Computed values

compound  space group  case  functional  result  experiment
B3 beryllium selenide  -  geometry optimized with r2SCAN  G₀W₀@PBE  theoretical energy gap 4.08 eV  band gap = 4.3 eV (adamantine, 300 K)
Li₂Pd₃B  P4₃32, no. 212  -  B3LYP  T_Debye 265 K  Debye temperature = 228 K (from the heat capacity)
Li₂ZnGe  F-43m, no. 216  -  r2SCAN meta-GGA  E_f -0.36 eV atom⁻¹  -
triclinic disilver dimolybdate  -  -  r²SCAN+rVV10  cell volume per atom 12.9 Å³/atom  volume = 13.37 Å³/atom (diffraction)
cubic lutetium sesquioxide  -  -  PBE0  modulus of elasticity in shear (isotropic) 75.2 GPa; effective isotropic Young modulus Y 195 GPa; ν_iso 0.297; single-crystal elastic constant C11 245 GPa; single-crystal elastic constant C12 117 GPa; single-crystal elastic constant C13 117 GPa  shear modulus = 69.31 GPa (Mn2O3 type, polycrystal, 293 K, 96% dense, resonance), Young's modulus = 204 GPa, Poisson's ratio = 0.287 (Mn2O3 type, polycrystal, 293 K, 96% dense, resonance)
tetragonal potassium azide  -  -  r²SCAN+D3  a-axis lattice constant 6.066 angstrom; lattice parameter c 6.920 angstrom  a = 6.119, c = 7.101 Å (diffraction)
LaTi₂Al₂₀  Fd-3m, no. 227  -  revTPSS  a-axis lattice constant 14.641 angstrom  a = 14.771 Å (298 K, diffraction)
HfB₂O₅  P2₁/c, no. 14  -  PBE+D3  a-axis lattice constant 4.400 angstrom; b-axis length 6.933 angstrom; lattice parameter c 8.994 angstrom; angle between the a and c axes 90.76 °  a = 4.385, b = 6.906, c = 8.976 Å (X-ray diffraction, on the paper's own axes)
ZrSiO4  I41/amd  on the r2SCAN structure  r²SCAN with independent particles and HSE06's gap, at long wavelengths  optical refractive index 1.89; optical anisotropy Δn 0.0576  refractive index = 1.923 (zircon, at 589.3 nm, 293 K), size of the birefringence = 0.062 (zircon, at 589 nm, mean value, natural mineral)
TbIG  Ia-3d, no. 230  -  HSE06+D3  modulus of elasticity in shear (isotropic) 81.3 GPa; effective isotropic Young modulus Y 211 GPa; ν_iso 0.299; single-crystal elastic constant C11 287 GPa; single-crystal elastic constant C12 119 GPa; single-crystal elastic constant C13 119 GPa  -
zirconium tungstate  P2₁3, no. 198  geometry optimized with r2SCAN  G0W0 and the Bethe-Salpeter equation, for the lowest exciton, which may be dark or indirect  theoretical optical band gap 4.41 eV  band gap = 4.0 eV
beta-carborundum  -  -  PBE0  T_Debye 1191 K  Debye temperature = 1200 K (3C, 300 K)
skutterudite cobalt triarsenide  -  -  r²SCAN+D3  E_f -0.32 eV atom⁻¹  -
marcasite-type osmium diantimonide  -  -  DFT-LDA  theoretical energy gap 0.31 eV  band gap = 0.2 eV
aluminium antimonide  -  -  MACE-MPA-0 (a learned potential that was trained on PBE), at its own relaxed structure and not DFT's  E_f -0.17 eV atom⁻¹  formation enthalpy = -50.2 kJ/mol
rutile iron difluoride  -  -  DFT-LDA  Fe spin magnetic moment m_s 3.25 μB  ordered moment = 4.05 μB (rutile, powder, for Fe, neutron diffraction)